* Fe2Co3Pt3 in P-4m2: DFT-PBE mean atomic volume 13.1 Å^3/atom
* monoclinic TaSi₃C₄ in Cm: DFT-PBE mean atomic volume 10.8 Å^3/atom
* InTaO2 in R-3m, at 5 GPa: PET-OMAD-S (machine-learned potential) mean atomic volume 13.9 Å^3/atom
* InP in P4/mmm: PET-MAD-S 1.6 (machine-learned potential) mean atomic volume 21.7 Å^3/atom; vs lab value: InP (F-43m): volume 25.27 Å³/atom (diffraction)
* TaNb2N3 in P-6m2: DFT-PBE mean atomic volume 11.0 Å^3/atom
* TaVS5 in Pm: DFT-PBE mean atomic volume 22.2 Å^3/atom
* tetragonal Ni₄AgZn₅ in P4/mmm, +1.5% uniaxial strain along [110]: DFT (r2SCAN) mean atomic volume 12.5 Å^3/atom
* SnO2 in P6222: DFT-PBEsol mean atomic volume 22.7 Å^3/atom; vs lab value: SnO2 (P42/mnm): volume 11.92 Å³/atom (diffraction)
* LiAgCl2 in R-3m, +1.6% uniaxial strain along [1-100]: DFT-PBEsol mean atomic volume 18.5 Å^3/atom
* tetragonal Co₂HfSi₂ in I4/mmm: MACE-MPA-0 (machine-learned potential) mean atomic volume 13.5 Å^3/atom
* cubic Rb₃Bi in Fm-3m: SCAN mean atomic volume 45.1 Å^3/atom
* orthorhombic CoNiAl₂ in Cmmm, -0.5% biaxial strain in the (001) plane: MEAM (force field) (remark: doubtful: it relaxed to a cell whose proportions differ from the given one's by over 8%) mean atomic volume 11.8 Å^3/atom
* hexagonal close-packed Ti: DFT (r2SCAN) mean atomic volume 17.3 Å^3/atom; vs lab value: volume 17.64 Å³/atom (diffraction)
* monoclinic CrTiCO in Cm: DFT-PBEsol mean atomic volume 9.3 Å^3/atom
* rhombohedral PdAu in R-3m: BLYP mean atomic volume 17.7 Å^3/atom
* monoclinic LuScTi₂O₇ in C2/c: DFT-PBEsol mean atomic volume 13.5 Å^3/atom